First-principles data

formula & space group & method & V/N [Å³ per atom] & experiment \\
\hline
MgZr$_6$Zn$_{23}$ & Fm-3m & r2SCAN meta-GGA & 16 & - \\
La4NiIr3 & Pmm2 & r2SCAN meta-GGA & 24 & - \\
Zr$_5$CBi$_3$ & P6$_3$/mcm & r2SCAN meta-GGA & 21 & - \\
Ag(BF4)Cl & P4/nmm & r2SCAN meta-GGA & 16 & - \\
KLiInCl$_3$ & P2$_1$/m & r²SCAN+rVV10 & 28 & - \\
Mg$_2$ZnIn & P4/mmm & r2SCAN meta-GGA & 20 & - \\
Sc3TiC2S2 & P3m1 & r2SCAN meta-GGA & 15 & - \\
RbCu$_2$MnCl$_8$ & P-1 & r²SCAN+U+rVV10 & 24 & - \\
Sr$_2$Au$_3$Al$_5$ & Ibam & r2SCAN meta-GGA & 21 & - \\
Ca3Pt7B2 & R-3m & r2SCAN meta-GGA & 16 & - \\
Pd$_3$AgSe & Pa-3 & r2SCAN meta-GGA & 16 & - \\
MnTaTe$_5$ & Cmcm & r²SCAN+rVV10 & 28 & - \\
YPdGe3 & P2/m & r2SCAN meta-GGA & 20 & - \\
Mg$_6$Ag$_{10}$Zn & P-31m & r2SCAN meta-GGA & 18 & - \\
LiMn(PO$_4$)F & P-1 & r²SCAN+U & 11 & - \\
Tl$_3$La$_2$CeTe$_6$ & C2/m & r²SCAN+rVV10 & 37 & - \\
LaAuS & R-3m & r²SCAN+rVV10 & 26 & - \\
Li6V5O12 & P1 & r²SCAN+U & 9 & - \\
SrMgAu$_2$Ga$_2$ & P-3m1 & r2SCAN meta-GGA & 21 & - \\
AgCuHgF6 & P42nm & r2SCAN meta-GGA & 14 & - \\
Gd3Al4AmO12 & Pm & r2SCAN meta-GGA & 10 & - \\
Ti$_5$Rh$_4$Cu & P4/mmm & r2SCAN meta-GGA & 15 & - \\
CaIrZnIn & Cmc21 & r2SCAN meta-GGA & 21 & - \\
YZrAs & I4/mmm & r2SCAN meta-GGA & 22 & - \\
Fe(BC$_4$N$_4$)$_2$·2H$_2$O & I-42d & r²SCAN+rVV10 & 13 & - \\
Ti$_4$Ni$_2$As$_3$ & Amm2 & r2SCAN meta-GGA & 14 & - \\
Ca$_2$AgNiN$_2$ & Pmmm & r2SCAN meta-GGA & 16 & - \\
Fe3OF5 & P1 & r²SCAN+U & 12 & - \\
TlIrCl6 & R-3m & r²SCAN+rVV10 & 30 & - \\
C$_4$H$_6$N$_2$O & Fdd2 & r²SCAN+rVV10 & 9 & volume = 9.45 Å³/atom (293 K, diffraction) \\
NaPbNpCl6 & P-31c & r²SCAN+rVV10 & 29 & - \\
PmCrWO6 & P-31c & r²SCAN+U & 13 & - \\